Computed values

Formula; Symmetry; Case; experimental value; Theory; Remark; Atomic volume [Å³ per atom]
Cu3Se2Tl; C2/m; -; -; r2SCAN+SOC; -; 19.6
AlCo6Ga5; Cmmm; -; -; DFT-r2SCAN; -; 11.5
HgP2; P6_3/mmc; ε_biax = +1% in the (0001) plane; -; HSE06+D3; -; 23.0
Br3RbTi; P6_3/mmc; -; -; SevenNet-0 (machine-learned potential); -; 30.9
NiPt5Zn4; P4/mmm; -; -; DFT-PBEsol; -; 13.8
GaSbSc2; Cmcm; -1.2% uniaxial strain parallel to [001]; -; CHGNet 0.3.0 (machine-learned potential); -; 22.9
ZrTaMo2S8; Pmm2; -1% biaxial strain in the (010) plane; -; GFN1-xTB (tight binding); doubtful: it relaxed to a cell whose proportions differ from the given one's by over 8%; 17.9
C4N5Se3; P-1; ε_biax = +1% in the (001) plane; -; r2SCAN+D3(BJ); -; 14.8
N8Ti3Y5; R-3m; +1.6% uniaxial strain parallel to [1-100]; -; DFT-HSE06; -; 12.4
CaLaYCu6; P6/mmm; -; -; DFT-PBEsol; -; 18.7
scheelite-type AsErO4; -; -; -; DFT-HSE06; -; 11.5
FMg6NSi2; Fm-3m; ε_biax = -0.8% in the (111) plane; -; DFT-PBEsol; -; 15.4
Cu2O; Fd-3m; -; Cu2O (Pn-3m): volume = 12.96 Å³/atom (diffraction); DFT-HSE06; -; 25.1
L12 Ni3Sn; Pm-3m; ε_biax = +1% in the (001) plane; unstrained Ni3Sn (Pm-3m): volume = 13.03 Å³/atom (diffraction); optB88-vdW; -; 13.1
Mo3NbTa2; R-3m; -; -; r2SCAN+rVV10; -; 17.2
AlGaIn2N4; Amm2; +0.5% uniaxial strain parallel to [100]; -; PET-OMat-S+D3(BJ) (machine-learned potential); -; 13.2